Calculated properties

[rigid-ion Morse (force field)] ordered Mg0.25Zn0.75O (space group P-43m), under 4 GPa pressure: atomic volume = 11.5 Å³/atom
[r²SCAN+D3(BJ)] 3R-NbSe2 (space group R3m): atomic volume = 22.0 Å³/atom [experimental value: volume 21.62 Å³/atom (diffraction)]
[PBE0] Ge5C3 (space group I-42m): calculated min. direct gap = 1.605 eV
[DFT-PBEsol] Zr2ReRh (space group P4/mmm): enthalpy of formation = -0.59 eV atom⁻¹
[PBEsol on HSE06 bands+SOC] ordered Sn0.25Si0.25Ge0.5 (space group P-4m2), under 0.5 GPa pressure (remark: doubtful): c-axis hole mobility at 300 K = 2872 cm2/V·s
[MACE-MPA-0 (machine-learned potential)] Al2Co4ScTi (space group P4/mmm): lowest optical phonon frequency at Γ (imaginary shown as negative) = 179.8 cm⁻¹
[PET-OMat-S (machine-learned potential)] Mn3Co4Ge2 (space group P-3m1): Voigt–Reuss–Hill shear modulus = 74.72 GPa, Hill-averaged Young's modulus = 194.2 GPa, stiffness matrix element C11 = 297.2 GPa, stiffness matrix element C12 = 112.1 GPa, stiffness matrix element C13 = 83.13 GPa, stiffness matrix element C33 = 305.1 GPa
[rVV10] S3Se3WZr2 (space group P3m1): stiffness matrix element C33 = 49.21 GPa, stiffness matrix element C44 = 13.54 GPa, isotropic Poisson ratio (VRH) = 0.232
[r²SCAN+D3(BJ)] Cl4Ge (space group C2/c), under 3 GPa pressure: atomic volume = 23.5 Å³/atom [experimental value: Cl4Ge (P21/c) at ambient pressure: volume 29.76 Å³/atom (193 K, diffraction)]
[DFT (LDA)] Al3Ni (space group P-1): atomic volume = 13.3 Å³/atom
[DFT (r2SCAN)] HgMgSeTe (space group Cm): Voigt–Reuss–Hill shear modulus = 13.65 GPa, Hill-averaged Young's modulus = 37.01 GPa, largest normal-mode wavenumber at the simulation cell's Brillouin-zone center = 287.3 cm⁻¹, isotropic Poisson ratio (VRH) = 0.356, polycrystalline longitudinal sound velocity = 3.260 km s⁻¹, aggregate shear-wave velocity VS = 1.542 km s⁻¹
[RS-DDH] CaTe (space group P63/mmc): calculated min. direct gap = 3.087 eV
[SevenNet-l3i5 (machine-learned potential)] ordered Al0.5Sc0.5N (space group C2/m), +3% isotropic strain within the (100) plane: atomic volume = 10.6 Å³/atom
[r²SCAN+rVV10] Mn5RuSc4Sn2 (space group C2/m) (remark: doubtful: it includes the strain energy of another functional's geometry): enthalpy of formation = -0.26 eV atom⁻¹
[DFT-PBEsol] AlGe2InSr (space group P3m1): enthalpy of formation = -0.34 eV atom⁻¹
[SCAN] As2LaPd2Sr (space group P-3m1) (remark: doubtful: it includes the strain energy of another functional's geometry): enthalpy of formation = -1.27 eV atom⁻¹
[r²SCANh+SOC] In3Ga5P2As6 (space group R3m), at 2 GPa: atomic volume = 23.4 Å³/atom
[BEEF-vdW] CSi8Sn (space group R3m): DOS within ~0.2 eV of EF = 0.097 states/eV per atom
[PET-OMAD-S (machine-learned potential)] ordered ZnS0.75Te0.25 (space group R3m), [0001] axis strained uniaxially by -1.5%: lowest optical phonon frequency at Γ (imaginary shown as negative) = 39.03 cm⁻¹
[DFT (LDA)] NiAs-type NbS: atomic volume = 14.9 Å³/atom [experimental value: volume 15.42 Å³/atom (diffraction)]
[Stillinger-Weber (force field)] Se2TeZn3 (space group Imm2), -3% isotropic strain within the (001) plane: strain energy per atom = 16.31 meV atom⁻¹, mean in-plane stress (negative in compression) = -3.583 GPa
[hybrid DFT (HSE06)] NiPtTi2 (space group P4mm): calculated bandgap energy = 0.00 eV
[r²SCAN+rVV10] As2Bi4S3 (space group P-3m1): atomic volume = 26.4 Å³/atom
[hybrid DFT (HSE06)] ordered WSi0.25Ge1.75 (space group Imm2): DOS within ~0.4 eV of EF = 0.135 states/eV per atom, ΔH_mix relative to WSi2 (I4/mmm) and WGe2 (I4/mmm) = 9.437 meV atom⁻¹
[PET-OMat-S (machine-learned potential)] AsNb2P3Ta2 (space group Pmm2): lowest optical phonon frequency at Γ (imaginary shown as negative) = 73.95 cm⁻¹
[hybrid DFT (HSE06)] AlN: calculated bandgap energy = 5.62 eV [experimental value: band gap 6.2 eV (2H, direct)]
[SevenNet-0 (machine-learned potential)] Sc2Se3 (space group Pnma), +4.5% isotropic strain within the (001) plane: lowest optical phonon frequency at Γ (imaginary shown as negative) = 44.51 cm⁻¹
[hybrid DFT (HSE06)] As3Ga3InSb (space group P3m1) (remark: without LO-TO splitting): maximum zone-center phonon frequency (no LO-TO splitting) = 263 cm⁻¹
[DFT (r2SCAN)] ordered Ba0.8Ca0.2Se (space group R-3m): hole effective mass (harmonic mean over directions) = 0.639 m₀
[HISS] In3Rh2 (space group P-3m1), -2.4% [0001] uniaxial strain, lateral dimensions fixed: calculated bandgap energy = 0.00 eV
[SCAN] NiP2 (space group Pnnm) (remark: doubtful: it includes the strain energy of another functional's geometry): E − E_pyrite = -10.36 meV atom⁻¹
[hybrid DFT (HSE06)] As2CaMn2 (space group P-3m1) (remark: not the ground state; without LO-TO splitting): maximum zone-center phonon frequency (no LO-TO splitting) = 217 cm⁻¹